Tl2MnSnTe4 (space group I-42m) | PBEsol+SOC | largest local spin magnetic moment μ_spin 4.172 μ_B | largest magnitude of the atomic orbital moment μL 0.037 μ_B
Cu2MnSiS3Se (space group Cm), on the lattice of Cu2CdSiS3Se | PBEsol0 | largest local spin magnetic moment μ_spin 4.487 μ_B
MgV2O5 (space group Cmcm), at p = 12 GPa | LDA+U | largest local spin magnetic moment μ_spin 0.998 μ_B
SrMnSeO6 (space group P312), at the lattice parameters of SrMnSO6 | PBEsol | largest local spin magnetic moment μ_spin 2.576 μ_B | magnetocrystalline anisotropy energy (MAE, easy axis positive) 0.005 meV atom⁻¹ | K_MCA (> 0 for an easy axis) 0.063 MJ/m³ | orbital magnetic moment of the most magnetic element -0.018 μ_B
Zr4V5 (space group I4/mmm), ferromagnetic (001) sheets with alternating magnetization | HSEsol (remark: doubtful) | largest local spin magnetic moment μ_spin 2.307 μ_B
CrGa (space group Fd-3m), at the lattice parameters of CrAl | LDA | largest local spin magnetic moment μ_spin 1.582 μ_B
NaMnO2 (space group P2/c), -0.75% uniaxial strain along [001] | r²SCAN | largest local spin magnetic moment μ_spin 3.616 μ_B; vs observed: unstrained NaMnO2 (C2/m): ordered moment 2.92 μB (for Mn, neutron powder diffraction)
CoPtNi2 (space group I-4m2) | HSE12 | largest local spin magnetic moment μ_spin 2.352 μ_B
C12H20CoN2O12 (space group C2/m), at p = 1 GPa | vdW-DF-C09 | largest local spin magnetic moment μ_spin 2.648 μ_B
2H-CuCrO2, ↑↓↑↓ spin order | HSE06 | largest local spin magnetic moment μ_spin 2.893 μ_B; vs observed: CuCrO2 (R-3m): ordered moment 2.8 μB (for Cr, give or take 0.2, the largest moment of an elliptical helix, at 5 K, by neutron diffraction, on a single crystal)
VTe (space group Cmcm) | AM05 | largest local spin magnetic moment μ_spin 2.238 μ_B
MnAl2Pb (space group P63/mmc) | r²SCAN (remark: doubtful) | largest local spin magnetic moment μ_spin 3.511 μ_B
La3FeAl2O9 (space group Cmmm), -1.6% uniaxial deformation along [010] | r²SCAN | largest local spin magnetic moment μ_spin 4.123 μ_B | E_strained − E_unstrained 3.139 meV atom⁻¹ | uniaxial normal stress (compression negative) -5.411 GPa
Cs2NaVClF5 (space group I4mm) | optB88-vdW | largest local spin magnetic moment μ_spin 1.814 μ_B
CoPtMn2 (space group I-4m2) | HSE06 | largest local spin magnetic moment μ_spin 4.208 μ_B
TiMn2Pt (space group P4/mmm), ↑↓↑↓ spin order | PBEsol | largest local spin magnetic moment μ_spin 2.079 μ_B | energy difference ΔE with respect to the FM-initialised solution 3.604 meV per Mn atom | density of states within about 0.4 eV of the Fermi energy 1.182 states/eV per atom